Calculated properties

compound	space group	system	method	remark	intrinsic resistivity at 300 K [uOhm cm]	measured
Nb6TaTi	Amm2	-	DFT-r2SCAN	-	45.9	-
AgCuTi2	P4mm	-	DFT-r2SCAN	-	20.7	-
Si2VZr2	P4/mbm	-	DFT-PBEsol	-	20.1	-
Ta2W3C2N3	P3m1	-	DFT-r2SCAN	-	34.7	-
HfN2Nb	P-6m2	3:3 superlattice	DFT-r2SCAN	-	65.4	-
TiIrAl	P-62m	-	DFT-PBEsol	doubtful	108.2	-
Ag	Fm-3m	-	DFT-PBEsol	-	1.6	resistivity = 1.61 μΩ cm (298 K, high purity)
IrPdSi	F-43m	-	DFT-PBEsol	-	3.5	-
Al3CoTa2	R-3m	-	DFT-PBEsol	-	36.9	-
Au5Cd	P-62m	-	DFT-r2SCAN	-	5.5	-
AuGeSrZn2	I4mm	lattice fixed to that of CaAuZn2Ge	DFT-PBEsol	-	11.1	-
HfN6Nb3Ta2	P-6m2	-	DFT-r2SCAN	-	33.0	-
B2CoNiSc	I-4m2	-	DFT-PBEsol	-	8.6	-
orthorhombic NiGe	Pnma	-	DFT-r2SCAN	-	11.0	NiGe (Pnma): resistivity = 14.6 μΩ cm (film, 73 nm, 295 K)
ordered Mg3Ga0.5Al0.5	Amm2	-	DFT-r2SCAN	-	11.3	-
CuMoZn	P4mm	-	DFT-PBEsol	-	14.3	-